MgTiO₂ (R3̄m) / hybrid DFT (HSE06) / enthalpy of formation: -2.60 eV per atom
Ru₅Si₄ (Pnma), (001)-oriented surface / DFT (r2SCAN) / work function: 4.59 eV
strontium nickelate (SrNiO₃) (P6₃22) / r²SCAN+U / bulk modulus: 110 GPa
Ti₈Ge₁₆O₄₇Se (P1) / hybrid DFT (HSE06) / atomic volume: 13.1 Å³/atom
CsMn₂Se₃ (Cmcm) / r²SCAN+rVV10 / bulk modulus: 21 GPa
TiV₉O₂₅ (P1) / r²SCAN+U / Young's modulus (Y): 63 GPa
In₃(PO₄)₂ (I4̄3d) / DFT (r2SCAN) / atomic volume: 13.4 Å³/atom; vs experiment: volume 13.34 Å³/atom (293 K, diffraction)
LuAP (LuAlO₃) (Ia3̄) / an estimate of Ce³⁺'s light (r²SCAN+U ΔSCF and a learned potential's force constants) / predicted Stokes shift ΔS of the Ce³⁺ activator: 0.26 eV / estimated PL linewidth of each Ce(III) doublet component at T = 300 K: 221 meV
InSb3O6(PO4)2 (R-3m) / rev-vdW-DF2 / enthalpy of formation: -1.73 eV per atom
AlTe₃ (Ibam), (310)-oriented surface / r²SCAN+D4 (remark: perhaps lowered by a distortion) / γ_surf: 0.13 J m-2
ordered Cd₀.₅Zn₀.₅Se₀.₅S₀.₅ (P222₁) / DFT (r2SCAN) / atomic volume: 23.9 Å³/atom
SrCaN (R3̄m), (0001)-oriented surface, another cut of the same face / r²SCAN+rVV10 / γ_surf: 0.52 J m-2